Simulation summary

compound & symmetry & case & method & V/N [Å³ per atom] & experimental value \\
\hline
TaTe4 & P4/mcc & - & PET-OMAD-S (machine-learned potential) & 29 & TaTe4 (P4cc): volume = 28.89 Å³/atom (diffraction) \\
Ga$_2$Se$_2$Te & No. 166 & - & rev-vdW-DF2 & 24 & Ga2Se2Te (I41md): volume = 28.26 Å³/atom (diffraction) \\
GaBAsP & No. 160 & - & rev-vdW-DF2 & 17 & - \\
ZrTiPd$_2$Si$_4$ & No. 6 & under biaxial strain of +1% in the (100) plane & r²SCAN & 16 & - \\